With r²SCAN, we obtain for Y23Ir20 (P-3m1) a bulk modulus of 112 GPa.
With r2SCAN+rVV10, we obtain for the (116) face of HgBe4Te5 (I-4m2) (remark: perhaps lowered by a distortion) a specific surface energy of 0.5 J m-2.
With r²SCAN, we obtain for Cs2H (P42/mnm) a rigidity modulus of 3 GPa and a Young's modulus (Y) of 7 GPa.
Calculations on Be8Ge8BiP15 (P1) with r2SCANh yield a calculated electronic band gap E_g with SOC included of 1.23 eV, a calculated density of 3.84 g/cm^3 and a decomposition energy (negative if stable) of 39 meV/atom.
Calculations on Mg15Zn4O19 (C2/m) with HSE06 yield a mean atomic volume of 9 Å^3/atom.
Calculations on K5InMo4O16 (C2/c) with r²SCAN yield a mean atomic volume of 16 Å^3/atom. In experiments on K5InMo4O16 (Cc), the volume is 16.25 Å³/atom (diffraction).
Calculations on CaGd3Y4N8 (I4/mmm) with r²SCAN yield a calculated density of 6.79 g/cm^3, a decomposition energy (negative if stable) of 36 meV/atom, a cohesion energy of 6.03 eV/atom and a DOS(E_F) of 0.26 per eV per atom.
With r²SCAN, we obtain for Sc2Ni2In (Cmmm) a bulk modulus of 99 GPa.
With r2SCAN+rVV10, we obtain for the (10-2) face of Pr3NiTe (P21/m) (without spin polarization) a vacuum work function of 2.8 eV.
With r2SCAN+rVV10, we obtain for K3BiO (C2/m) a rigidity modulus of 6 GPa and a Young's modulus (Y) of 16 GPa.
With r²SCAN, we obtain for the (001) face of Sc3Hf2N4 (C2/m) a specific surface energy of 2.2 J m-2.
Calculations on CsC6 (P6/mmm) with r²SCAN yield a calculated density of 3.57 g/cm^3, a decomposition energy (negative if stable) of 8 meV/atom, a cohesion energy of 6.69 eV/atom and a DOS(E_F) of 0.23 per eV per atom.
Calculations on Sn3WO6 (C2/c) with PBEsol yield a mean atomic volume of 16 Å^3/atom.
With r²SCAN, we obtain for RuTaO5 (Cc) a mean atomic volume of 11 Å^3/atom.
With r2SCAN, against HSE06's band edges, we obtain for H at an interstitial site in wollastonite (calcium metasilicate) (P-1) a donor level below the CBM of 2.19 eV, an acceptor ionisation energy (E_A − E_V) of 4.47 eV, an energy separation between the deepest defect level and the nearest band edge of 2.19 eV and a defect formation energy of the +1 hydrogen interstitial at the valence band edge with respect to gaseous H2 of -2.26 eV.
With HSE06, we obtain for Al7Si16BC16N8 (P3m1) an E_f of -0.6 eV/atom.
Calculations on the (001) face of Sc2CoGa (Amm2) with r²SCAN yield an adsorption energy of intact CH4 (r²SCAN) of -0.14 eV.
With r²SCAN, we obtain for the (0001) face of KInB2N2 (P-3m1) a specific surface energy of 0.1 J m-2.
With the study of doping limits (r2SCAN, against HSE06's band edges), we obtain for ordered Ge0.5Si0.5 (I-4m2) an E_F − E_V at the p-type doping limit of -1.55 eV and an n-type doping limit below the conduction band minimum of -0.70 eV.
Calculations on beta-tantalum (P42/mnm) with r²SCAN yield a rigidity modulus of 65 GPa and a Young's modulus (Y) of 178 GPa. As measured, Ta (Im-3m) has a shear modulus of 70.5 GPa (polycrystal, 293 K, technically pure, vacuum-arc melted). As measured, Ta (P42/mnm) has a Young's modulus of 188 GPa (film, nanoindentation).
Calculations on the (110) face of Zr2Ge3 (Pmmn) with r²SCAN yield a vacuum work function of 4.1 eV.
Calculations on Y2IrO6 (P21/c) with r²SCAN yield a rigidity modulus of 40 GPa and a Young's modulus (Y) of 100 GPa.
With r2SCAN+U, we obtain for CaMn2(P2O7)2 (P1) a bulk modulus of 64 GPa.
With r²SCAN, we obtain for Sc2B2Bi (P-6m2) a rigidity modulus of 74 GPa and a Young's modulus (Y) of 182 GPa.
With a fit to the RPA's screening (on r2SCAN's bands), we obtain for Rb3NbTeS3 (Pnma) a range-separation parameter of 1.17 Å⁻¹.
With r²SCAN, we obtain for the (112) face of TiNiSi-type NbOsSi a specific surface energy of 2.4 J m-2.
With r²SCAN, we obtain for the (111) face of YZn (Cmcm) a specific surface energy of 1.1 J m-2.
With r²SCAN, we obtain for H at an interstitial site in Ni6OsZn (Fm-3m) a H binding energy (one added atom) of -0.07 eV, a lattice volume expansion due to a single hydrogen interstitial of 1.9 Å3, a net cell magnetic moment change ΔM for one added H atom of -1.01 μ_B and a net magnetic moment reduction caused by one added H atom of 1.01 μ_B.
With r²SCAN, we obtain for the (110) face of chalcopyrite lithium gallium telluride a specific surface energy of 0.3 J m-2.
With r²SCAN, we obtain for Ba2Sc12Pd10CuSb12S2 (P-4m2) a calculated density of 6.54 g/cm^3, a decomposition energy (negative if stable) of 39 meV/atom, a cohesion energy of 4.63 eV/atom and a DOS(E_F) of 0.14 per eV per atom.
With r²SCAN, we obtain for the (011) face of HfTa3Co2 (Fmm2) (without spin polarization) a specific surface energy of 2.8 J m-2.
With r2SCAN, against HSE06's band edges, we obtain for H at an interstitial site in tungsten dinitride (P6422) a ΔE_form(H_i, q = +1) at the VBM of -1.24 eV.